Calculated properties

Compound & Symmetry & Case & Theory & Remark & Result & lab value \\
\hline
rutile VO$_2$ & - & - & DFT (PBEsol) & - & density of states within about 0.2 eV of the Fermi level 0.502 states/eV per atom; spin polarisation near the Fermi level 82.01 %; largest spin moment on one atom 0.794 μB & - \\
CoPd & P$\bar{6}$m2, hexagonal & - & DFT (PBE) & - & density of states within about 0.2 eV of the Fermi level 1.071 states/eV per atom; mean Fermi velocity 3.222 10⁵ m/s; spin polarisation near the Fermi level -74.91 %; largest spin moment on one atom 1.920 μB & CoPd (alloy, Fm-3m): ordered moment = 2 μB (for Co, neutron diffuse scattering) \\
SrPtSb & P$\bar{6}$m2, hexagonal & lattice fixed to that of BaPtSb & DFT (PBEsol) & doubtful: the k-mesh, or the interpolation on it, may be too coarse & density of states within about 0.2 eV of the Fermi level 0.533 states/eV per atom; mean Fermi velocity 5.577 10⁵ m/s & - \\
GeBiInTe$_4$ & - & 2D form & DFT (PBEsol) & - & density of states within about 0.2 eV of the Fermi level 0.321 states/eV per atom & - \\
NbOS & Cmmm, orthorhombic & at 6 GPa & DFT-LDA & - & density of states within about 0.2 eV of the Fermi level 0.503 states/eV per atom & - \\
Ru & Im-3m & - & DFT (PBE) & - & density of states within about 0.2 eV of the Fermi level 2.020 states/eV per atom; mean Fermi velocity 3.605 10⁵ m/s & - \\
Cd4S3Se & R-3m & at 1.5 GPa & WC & doubtful & density of states within about 0.2 eV of the Fermi level 0.082 states/eV per atom & - \\
hcp Cd & - & - & DFT (PBEsol) & - & density of states within about 0.2 eV of the Fermi level 0.209 states/eV per atom & - \\
LaY & P$\bar{6}$m2, hexagonal & at 2 GPa & DFT (r2SCAN) & - & density of states within about 0.2 eV of the Fermi level 1.606 states/eV per atom & - \\
Pd$_4$Se & P$\bar{4}$2$_1$c, tetragonal & +1% biaxial strain in (001), no Poisson relaxation & DFT (r2SCAN) & - & density of states within about 0.2 eV of the Fermi level 0.476 states/eV per atom; energy relative to the unstrained cell 2.986 meV/atom; mean in-plane stress, positive in tension 2.996 GPa & - \\
Hf$_2$TiNiSi$_4$ & Pm, monoclinic & - & DFT (r2SCAN) & - & density of states within about 0.2 eV of the Fermi level 0.518 states/eV per atom & - \\
ReSeTe & P$\bar{6}$m2, hexagonal & - & DFT (PBEsol) & - & density of states within about 0.2 eV of the Fermi level 0.967 states/eV per atom; largest spin moment on one atom 0.000 μB; spin polarisation near the Fermi level 10.74 % & - \\